In the lab, LiBH4 (Pnma) shows a density of 0.66 g/cm³ (298 K). With r²SCAN, we obtain for lithium tetrahydridoborate (LiBH₄) (Cc) a theoretical density of 0.73 g/cm^3, an energy above the convex hull of competing phases of 19 meV/atom and a cohesive energy of the solid of 3.21 eV per atom.
With r²SCAN, of the electrons alone, at long wavelengths, we obtain for WOBr3 (C2/m) a refr. index of 2.341 and a birefringence δ of 0.690.
With HSE, we obtain for Ba2Se2S (I41md) a theoretical minimum vertical gap between the valence and conduction bands of 1.58 eV.
With HSE, we obtain for marcasite ferrous disulfide (Pnnm) a theoretical minimum vertical gap between the valence and conduction bands of 2.92 eV.
Calculations on zirconium chloride (ZrCl₄) (Cmmm) (temperature: 600, bands: hse06, doping: 20) with Boltzmann transport at a constant relaxation time (r²SCAN's bands fitted to HSE06's, with spin-orbit coupling) yield a thermopower at 600 K for electron doping of 10²⁰ cm⁻³ within the constant scattering time approximation of -328 uV/K, an n-type conductivity mass at 600 K and a doping level of 10²⁰ cm⁻³ of 1.41 m0, a complexity factor (n-type, 10²⁰ carriers/cm³, 600 K) of 3.0, a maximum n-type power factor at 600 K (τ = 10 fs) of 35.5 μW/(cm K²), a maximum n-type power factor along the best axis at 600 K (τ = 10 fs) of 106.8 μW/(cm K²) and an n-type power factor anisotropy at 600 K (best-axis peak over worst-axis value at the same doping) of 427.8.
With r²SCAN, we obtain for Cd3 Sr1 (Cmcm) a mean atomic volume of 26.7 A^3/atom.
With r²SCAN, we obtain for MgHgO2 (R-3m) a magnetic moment per atom of 0.00 μB/atom.
Calculations on Na1 O2 Ta1 (P6₃/mmc) with r²SCAN yield a theoretical density of 9.05 g/cm^3, an energy above the convex hull of competing phases of 17 meV/atom and a cohesive energy of the solid of 6.12 eV per atom.
Experiment gives ZnWO4 (P2/c) a static permittivity of 15 (microwave permittivity). Calculations on wolframite-type zinc tungsten oxide with r²SCAN yield a static dielectric constant κ of 17.8.
Calculations on Ac2 Pd1 Pt1 (Amm2) with r²SCAN yield a theoretical density of 11.19 g/cm^3, a cohesive energy of the solid of 5.25 eV per atom and a density of states at the Fermi energy of 0.632 per eV per atom.
Calculations on RbNbOI4 (C2) with r²SCAN, averaged at 300 K yield a mean hole effective mass mh* of 1.09 m0.
Calculations on Ge4 Rh3 (I4₁/a) with LDA yield an E_form of -0.50 eV per atom.
With r²SCAN, we obtain for C2 Sc1 Ta1 (I4₁/amd) an E_form of -0.81 eV per atom.
Calculations on Ge2 Sb1 Te2 (I4/mmm) with r²SCAN yield an energy width of the hyperbolic regime of 0.00 eV, a chroma of 2, a CIE L* of 92, an a* (redness/greenness) of 0.00, a colour coordinate b* of -2 and a minimum plasma frequency over polarization directions of 1.06 eV.
Measurements on Ag2SeO3 (P21/c) find a volume of 14.53 Å³/atom (diffraction). Calculations on silver(I) selenite (Ag₂SeO₃) (P31m) with r²SCAN+rVV10 yield a mean atomic volume of 16.9 A^3/atom.
Calculations on As2 Ca1 Cd2 (P-3m1) with r²SCAN+rVV10 yield a largest principal effective mass of holes of 0.59 m0, a splitting between the top two valence bands at the VBM of 0.00 eV, a minimum interband spacing to the next-higher band over near-edge electron states of 0.31 eV, a minimum energy spacing between the highest and second-highest valence bands near the band edge of 0.00 eV, an energy separation between the CBM and the opposite-spin conduction band edge of 0.00 eV and a depth of the highest opposite-spin valence state below the valence band maximum of 0.00 eV.
With phonons alone in r²SCAN, at 300 K, we obtain for S1 Sb1 Ti2 (P6₃/mmc) an electron λ_mfp (300 K, r2SCAN) of 5.2 nm.
Calculations on ScNi4SnH (F-43m) with r²SCAN yield a mean atomic volume of 12.1 A^3/atom.
With r²SCAN, averaged at 300 K, we obtain for As1 Li2 Rb1 S4 (I-42m) a mean hole effective mass mh* of 2.64 m0.
Calculations on Al1 Ga1 Pt1 (F-43m) with r²SCAN yield a theoretical density of 9.37 g/cm^3, an energy above the convex hull of competing phases of 8 meV/atom, a cohesive energy of the solid of 4.84 eV per atom and a density of states at the Fermi energy of 0.36 per eV per atom.
With r²SCAN+rVV10, we obtain for I1 Mn2 Sb1 (R-3m) an E_form of -0.23 eV per atom.
With r²SCAN, we obtain for 3R-tantalum carbosulfide a transparency bandwidth above the lowest plasmon energy of 0.00 eV, an energy width of the hyperbolic regime of 1.15 eV, a chroma of 10, a CIE L* of 59, an a* (redness/greenness) of -3 and a colour coordinate b* of -9.
Calculations on BiNiNbO5 (Pm) with perturbation theory for the dielectric response (r²SCAN) yield an optical dielectric constant entering the Fröhlich polaron model of 7.12.
With r²SCAN, we obtain for Rh2IrH (P-3m1) a theoretical density of 15.09 g/cm^3, an energy above the convex hull of competing phases of 65 meV/atom, a cohesive energy of the solid of 5.05 eV per atom and a density of states at the Fermi energy of 0.99 per eV per atom.
Calculations on orthorhombic strontium tin oxide (Pnma) with r²SCAN yield a magnetic moment per atom of 0.00 μB/atom.
With the Bethe-Salpeter equation (on r²SCAN's bands, from HSE06's gap), we obtain for potassium iodate (KIO₃) (R-3) (gap: HSE06) a first bright exciton energy (based on the HSE06 gap) of 3.90 eV.
Calculations on InSeBr (P21/m) with r²SCAN+rVV10 yield a mean atomic volume of 28.3 A^3/atom.
With r²SCAN, we obtain for Ba1 Cu1 Fe1 O5 Tm1 (P4mm) (remark: 4f moments left out) a max. atomic moment of 3.56 Bohr magnetons, a saturation magnetic polarisation Js of 0.00 T and a min(E_non-FM) − EFM of -310 meV per magnetic atom.
With r²SCAN+rVV10, we obtain for Br6 Na2 Ti1 (P-31m) an E_form of -1.48 eV per atom.
With r²SCAN+rVV10, we obtain for C3 In2 N6 (C2/m) a magnetic moment per atom of 0.00 μB/atom.
Calculations on Li2CuPb (F-43m) with r²SCAN yield an E_form of -0.24 eV per atom.
With r²SCAN, we obtain for sodium metagermanate (Na₂GeO₃) (Cmc2₁) a magnetic moment per atom of 0.00 μB/atom.